Calculated properties

With rVV10, we obtain for C6H8N3O5Re (P-1) an average volume per atom of 10 Å³ per atom. When it is measured, the volume is 10.56 Å³/atom (292 K, diffraction). Calculations on Y2Co4Si3P (P4mm) (-2% axial strain in the [110] direction) with PET-OMat-S (machine-learned potential) yield an average volume per atom of 14 Å³ per atom. With r2SCAN+rVV10, we obtain for Al4BN4As (R3m) an average volume per atom of 12 Å³ per atom. With SevenNet-0 (machine-learned potential), we obtain for Y4Zn3Ga (R-3m) an average volume per atom of 23 Å³ per atom. Calculations on UCuP2 (I4/mmm) (ε_biax = +3% in the (001) plane) with GGA-PBEsol yield an average volume per atom of 16 Å³ per atom. With r²SCAN, we obtain for Zn4Cu3 (I4/mmm) (+1.5% axial strain in the [110] direction) an average volume per atom of 13 Å³ per atom. Calculations on Nb3InC (Cmcm) with PET-OMat-S (machine-learned potential) yield an average volume per atom of 17 Å³ per atom. Calculations on P (Pa-3) (at 4.5 GPa) with r2SCAN+D3(BJ) yield an average volume per atom of 14 Å³ per atom. When P (Cmce) at ambient pressure is measured, the volume is 19.03 Å³/atom (293 K, diffraction). Calculations on Sc2AuGe3 (P3m1) with r²SCAN yield an average volume per atom of 18 Å³ per atom. With GGA-PBEsol, we obtain for TiVMn4 (P-3m1) an average volume per atom of 12 Å³ per atom. Calculations on V3GaC2 (P63/mmc) with r²SCAN yield an average volume per atom of 11 Å³ per atom. With r2SCAN+D3(BJ), we obtain for γ-InSe an average volume per atom of 30 Å³ per atom. Calculations on Ag4SnBi (F-43m) with GGA-PBEsol yield an average volume per atom of 20 Å³ per atom. With r²SCAN, we obtain for InSc4N5 (R-3m) an average volume per atom of 12 Å³ per atom. With PET-OMat-S (machine-learned potential), we obtain for NiRhPdGa (F-43m) (ε_biax = -2% in the (001) plane) an average volume per atom of 14 Å³ per atom. Calculations on TaWS2Te2 (P3m1) with rev-vdW-DF2 yield an average volume per atom of 22 Å³ per atom. With TM, we obtain for MnFeCoPt (I-4m2) (remark: not the ground state) an average volume per atom of 12 Å³ per atom. Calculations on Ti4AuC2As (P-6m2) (+1.5% axial strain in the [11-20] direction) with SOGGA11 yield an average volume per atom of 14 Å³ per atom. With GGA-PBEsol, we obtain for ZrTiPd2Cu2Al2 (P-4m2) (+1.5% axial strain in the [001] direction) an average volume per atom of 15 Å³ per atom. Calculations on RbV2S2O (P4/mmm) with LDA yield an average volume per atom of 17 Å³ per atom. With GGA-PBEsol, we obtain for Mg2Pb2P3As (C2) an average volume per atom of 27 Å³ per atom. With GGA-PBEsol, we obtain for B5AlP5As (P3m1) an average volume per atom of 13 Å³ per atom. With GGA-PBEsol, we obtain for GeSi4 (Imm2) an average volume per atom of 21 Å³ per atom. With GGA-PBEsol, we obtain for Li2GeTe3 (Imm2) an average volume per atom of 29 Å³ per atom.